Simulation summary

- HfZrN₂ (P6̄m2): PET-OMAD-S (machine-learned potential) (remark: without LO-TO splitting) top optical phonon 635 cm⁻¹
- MgZn₂O₃ (Cmc2₁): GGA-PBE calculated smallest direct gap 1.500 eV [measured: MgZn2O3 (alloy, P63mc): band gap = 3.99 eV (film, optical transmission)]
- Hf2ZrTiSi4 (Pm), +2.25% shear strain between [010] and [001]: PET-MAD-S 1.6 (machine-learned potential) energy relative to the unstrained cell 3.333 meV/atom, shear stress 2.899 GPa
- hexagonal zinc(II) sulfide: PBEsol+D3(BJ) calculated band gap 2.09 eV [measured: band gap = 3.91 eV (2H, 2 K, gap at Gamma)]
- SiSSe (P3m1), at the lattice parameters of GeSSe: optB88-vdW hole mass (harmonic mean over directions) 0.477 m_e, shear modulus (Hill average) 20.61 GPa, Young's modulus (Hill average) 49.33 GPa, elastic constant C11 101.0 GPa, elastic constant C12 28.99 GPa
- WMoSe₄, nanosheet: r²SCAN ionization potential 5.21 eV
- CaMg₃O₈ (R3̄): GGA-PBE mean electron mass 1.66 electron masses
- Bi₂RuTiO₆ (R3): r²SCAN calculated smallest direct gap 0.894 eV
- RbAu₄Tl₆ (P6̄m2): PET-OMat-S (machine-learned potential) volume 27.9 Å³ per atom
- α-titanium monoxide: GGA-PBE lattice constant a 9.335 Å, lattice constant b 4.169 Å, lattice constant c 5.849 Å, density 4.881 g/cm³, mean distance to the nearest neighbour 2.046 Å, β of the conventional cell 107.3 ° [measured: a = 9.34 Å (diffraction, on the paper's own axes), density = 4.93 g/cm³ (α, monoclinic, theoretical density)]
- Pb₄AsTe₂Br (P1̄), ordered, space group P1̄: PET-OMAD-S (machine-learned potential) energy of formation -0.39 eV per atom
- rhombohedral aluminum trifluoride: GGA-PBE volume 11.6 Å³ per atom [measured: volume = 10.90 Å³/atom (diffraction)]
- Li₈GeO₆ (P6₃cm): DFT-LDA mean electron mass 0.64 electron masses
- La₂FeAlO₆ (R3̄), ε_[11̄00] = +2.4%, uniaxial: GGA-PBEsol (remark: doubtful: the cells may be in different spin or electronic states, so their differences needn't come from the stated change) lattice constant c 13.19 Å, density 6.586 g/cm³, mean distance to the nearest neighbour 2.016 Å, shortest distance from O to its first shell of neighbours 1.895 Å, longest distance from O to its first shell of neighbours 2.039 Å, mean transverse strain 1.040 %
- W₄Mo₃ (Fmmm), biaxial ε_∥ = -0.5%, (001) plane: LAK density of states within about 0.2 eV of the Fermi level 0.441 states/eV per atom, energy relative to the unstrained cell 1.453 meV/atom, mean in-plane stress, positive in tension -2.576 GPa
- TiSiO₄ (titanium orthosilicate) (P2), under an applied pressure of 5 GPa: GGA-PBEsol (remark: doubtful) hole mass (harmonic mean over directions) 3.021 m_e